Computed values

crystal, space group, system, functional, remark, result, experiment
HfTaNbC3, P3m1, -, MACE-MPA-0 (machine-learned potential), -, Voigt–Reuss–Hill shear modulus 208.6 GPa; E_Hill 517.2 GPa; C11 593.5 GPa; C12 181.8 GPa; C13 209.6 GPa; C33 590.9 GPa, -
PbZnS₂, P3m1, -, PET-OMat-S (machine-learned potential), without LO-TO splitting, highest Γ-point phonon frequency 293 cm⁻¹, -
wurtzite zinc telluride, -, -, DFT (PBE), -, atomic volume 29.3 Å³ per atom, volume = 27.59 Å³/atom (diffraction)
Mg₅Cd₃S₈, P4̄, +0.5% uniaxial strain along [100], DFT (PBEsol), -, calculated bandgap energy 2.35 eV, -